Computed values

orthorhombic InSTe in Cmcm, No. 63, at 4.5 GPa by MACE-MPA-0 (machine-learned potential) → average volume per atom 25 Å³ per atom
thortveitite-type scandium pyrogermanate in C2/m, No. 12, +1.5% biaxial strain in the (100) plane by MACE-MPA-0 (machine-learned potential) → average volume per atom 13 Å³ per atom
orthorhombic Al2Cu in Pmmm, No. 47 by HSE12s (remark: doubtful: it relaxed to a cell whose proportions differ from the given one's by over 8%) → average volume per atom 15 Å³ per atom; vs experiment: Al2Cu (I4/mcm): volume 14.96 Å³/atom (diffraction)
tetragonal Co2FeIn4 in I4/mmm, No. 139 by r2SCAN (remark: doubtful) → average volume per atom 18 Å³ per atom